At the PBEsol level, AlMoGe (space group P3₂12) (+1.2% biaxial strain in the (0001) plane) shows a density of states within about 0.2 eV of the Fermi level of 0.581 states/eV per atom, an energy relative to the unstrained cell of 4.709 meV/atom and a mean in-plane stress, positive in tension of 4.238 GPa.
According to PBE, Zn₂CdS₂Te (space group Imm2) (on the lattice of MgZn2S2Te) (remark: without LO-TO splitting) has a highest zone-center phonon of 289 cm-1.
According to PBE, ZrGeO₄ (zirconium germanate) (space group Cmmm) has a volume of 11.5 Å³/atom. When ZrGeO4 (I41/a) is measured, the volume is 10.41 Å³/atom (diffraction).
According to MACE-MPA-0 (machine-learned potential), GeTiCSn (space group P3m1) (remark: doubtful: it relaxed to a cell whose proportions differ from the given one's by over 8%; without LO-TO splitting) has a highest zone-center phonon of 620 cm-1.
According to PBE, monoclinic sodium carbonate (-0.75% biaxial strain in the (001) plane) has a lowest optical phonon at the zone centre (negative if imaginary) of -81.05 cm⁻¹, a mean electronic relative permittivity of 2.327 and a long-wavelength refractive index (mean over directions) of 1.526. When unstrained Na2CO3 (C2/m) is measured, the refractive index is 1.535 (powder).
At the PBEsol level, TaNbC2 (space group P-6m2) (+0.8% biaxial strain in the (0001) plane) shows a density of states within about 0.2 eV of the Fermi level of 0.428 states/eV per atom, a mean Fermi velocity of 6.298 10⁵ m/s, an energy relative to the unstrained cell of 2.502 meV/atom and a mean in-plane stress, positive in tension of 4.512 GPa.
According to PBE, PbSi₅N₈ (space group R-3m) has a lowest optical phonon at the zone centre (negative if imaginary) of 120.7 cm⁻¹.
At the PBE level, γ-tin nitride (at 6 GPa) shows a calculated smallest direct gap of 0.537 eV. When Sn3N4 (Fd-3m) at ambient pressure is measured, the band gap is 1.6 eV (powder, soft X-ray absorption and emission spectroscopy).
At the PET-OMAD-S (machine-learned potential) level, TaAl (space group P4/mmm) shows a formation energy of -0.23 eV/atom. In experiments on TaAl (phase not stated), the formation enthalpy is -19.2 kcal/mol, or -0.416 eV/atom (298 K).
At the PET-MAD-S 1.6 (machine-learned potential) level, hcp hafnium shows a volume of 22.5 Å³/atom. When it is measured, the volume is 22.38 Å³/atom (diffraction).
According to r2SCAN, Ca3Hf3Cd2C2 (space group P-4m2) has a density of states within about 0.2 eV of the Fermi level of 0.764 states/eV per atom.
At the PET-OMat-S (machine-learned potential) level, α-tungsten diphosphide (-0.75% uniaxial strain along [100]) shows a volume of 14.9 Å³/atom. When unstrained WP2 (C2/m) is measured, the volume is 14.60 Å³/atom (diffraction).